With DFT-PBEsol, we obtain for NbNi2 (I4/mmm) a B0 of 222 GPa.

With AM05, we obtain for La₂PdNiSn₂ (P6̄m2) a calculated band gap of 0.0 eV.

Calculations on Ta₄GaB (P4/mcc) with PET-OMAD-S (machine-learned potential) yield a B0 of 196 GPa.

Calculations on C₁₁H₇N (P2₁) (+2.25% biaxial strain parallel to (001)) with rVV10 yield an average electron effective mass of 3.22 m_0.

With DFT (r2SCAN), we obtain for palladium monogermanide (Cmcm) (remark: doubtful) a mean Fermi velocity ⟨vF⟩ of 6.651 10⁵ m/s.

Calculations on AsAl₂CNO (R3̄m) with MACE-MPA-0+D3(BJ) (machine-learned potential) yield a G_VRH of 69.15 GPa, a Young's modulus E in the Hill approximation of 183.0 GPa, an elastic tensor component C11 of 266.3 GPa, an elastic tensor component C12 of 144.2 GPa, an elastic tensor component C13 of 108.0 GPa and an elastic tensor component C33 of 299.0 GPa.

With DFT (r2SCAN), we obtain for EuGe2-type barium disilicide (-0.75% biaxial strain parallel to (112̄0)) an a of 4.035 Å, a unit-cell parameter c of 5.335 Å, a ρ of 4.248 g cm⁻³, an average nearest-neighbour interatomic distance of 2.711 Å, a shortest Ba–neighbor distance in the first coordination shell of 3.291 Å and a longest Ba bond length in the first coordination shell of 3.308 Å. In the lab, BaSi2 (high-pressure form, EuGe2 type, P-3m1) shows a density of 4.26 g/cm³. In the lab, unstrained BaSi2 (P-3m1) shows a = 4.047, c = 5.33 Å (experimental value quoted from Evers).

Calculations on CdBiAsO₅ (P1̄) with hybrid DFT (HSE06) yield a calculated band gap of 4.5 eV.

Calculations on Sr₂CuInO₃S (P4/nmm) with DFT (r2SCAN) yield a calculated band gap of 1.2 eV. In experiments on it, the band gap is 2.29 eV (powder, diffuse reflectance).

With DFT-PBEsol, we obtain for yttrium tantalate (Cmc2₁) (+1.5% uniaxial deformation along [001]) an atomic volume of 13 Å³ per atom. In experiments on unstrained YTaO4 (P2/c), the volume is 12.25 Å³/atom (diffraction).

Calculations on PbTiGeO₅ (C2/c) with DFT (r2SCAN) yield an atomic volume of 13 Å³ per atom.

Calculations on HfZr₂Se₆ (P3̄1m) (P3̄1m-ordered, unlike-pair fraction 33%) with r2SCAN+D3(BJ) yield an enthalpy of formation of -1.6 eV/atom.

With DFT (r2SCAN), we obtain for ZrCo₂Sb₂ (P3̄m1) an atomic volume of 18 Å³ per atom.

With AM05, we obtain for Ru₂MoCrN₄ (P6̄m2) an electronic DOS in a window of about ±0.2 eV centered on the Fermi energy of 0.789 states/eV per atom.

With mBEEF, we obtain for MnNi5In4 (P4/mmm) a calculated band gap of 0.0 eV.

Calculations on C16H22Br6F2N2Si (P-1) with r2SCAN+rVV10 (remark: doubtful) yield a hole conductivity effective mass (directional harmonic mean) of 4.835 m_0.